Computed values

Task: estimate the WC result for the (001) facet of O2Ti-II [Pbcn] (slab thickness = 9.8 Å).
Answer: theoretical band gap 2.50 eV
In the lab, O2Ti (Pbcn) shows a band gap of 3.18 eV (powder, nanostructure, valence-loss EELS and UV-VIS diffuse reflectance).

Task: estimate the HSE06@PBE result for the (100) facet of As2Ga2InP [Imm2] (slab thickness = 8.1 Å).
Answer: theoretical band gap 1.82 eV

Q: What does PBEsol give for Lu2ScAlO6 [R3]?
A: The theoretical band gap is 4.44 eV.

Task: estimate the HSE06@PBE result for GeSi5N8 [Pm].
Answer: theoretical band gap 5.60 eV

Q: What does HSE06@PBE give for the (0001) surface of α-quartz GeO2 [P3221] (9.5 Å film)?
A: The theoretical band gap is 5.49 eV.
Measurements on bulk GeO2 (hexagonal, quartz type, P3121) find a band gap of 6.6 eV.

Task: estimate the HSE06 result for the (100) facet of Ruddlesden–Popper CdCl4Cs2 [I4/mmm] (slab thickness = 13.4 Å).
Answer: theoretical band gap 4.25 eV
When CdCl4Cs2 (Ruddlesden-Popper n=1, I4/mmm) is measured, the optical gap is 4.91 eV (nanostructure, 11 nm, diffuse reflectance UV-vis).

Task: estimate the PBE+D3 result for a two-dimensional crystal of 1T-Se2Sn (1-layer slab).
Answer: theoretical band gap 0.75 eV
Experiment gives bulk Se2Sn (P-3m1) a band gap of 1.05 eV (approximate value).

Task: estimate the PBEsol result for the (010) facet of Co2Pd4Si3 [Amm2] (slab thickness = 5.2 Å).
Answer: theoretical band gap 0.00 eV

Task: estimate the PBEsol result for the (0001) facet of InO3Sc [R-3] (slab thickness = 4.8 Å).
Answer: theoretical band gap 2.19 eV

Task: estimate the PBEsol result for the (100) surface of ε-Ag3Sn [Pmmn] (11.9 Å film).
Answer: theoretical band gap 0.00 eV
Experiment gives bulk Ag3Sn (Pmmn) a band gap of 0 eV (a metal, no gap).

Task: estimate the PBEsol result for the (100) facet of CaFeMnP2 [I-4m2] (slab thickness = 5.7 Å) (remark: doubtful).
Answer: theoretical band gap 0.00 eV

Task: estimate the r2SCAN result for ordered Ga0.8Al0.2As [Imm2].
Answer: theoretical band gap 1.23 eV
As measured, Ga0.8Al0.2As (alloy, F-43m) has a band gap of 1.7 eV (film, host layers of quantum well solar cell).

Task: estimate the PBE+D4 result for the (11-20) facet of AsB2Sb [R3m] (slab thickness = 7.0 Å).
Answer: theoretical band gap 0.40 eV

Task: estimate the revPBE result for the (110) facet of CNb [F-43m] (slab thickness = 6.8 Å).
Answer: theoretical band gap 0.00 eV
As measured, bulk CNb (NaCl type, Fm-3m) has a band gap of 0 eV (a metal, no gap).

Task: estimate the LDA result for ordered Sn0.5Ge0.5O2 [I4_1md].
Answer: theoretical band gap 1.31 eV

Task: estimate the LDA result for a two-dimensional crystal of Cl6FeGa [R3] (2 layers thick).
Answer: theoretical band gap 0.00 eV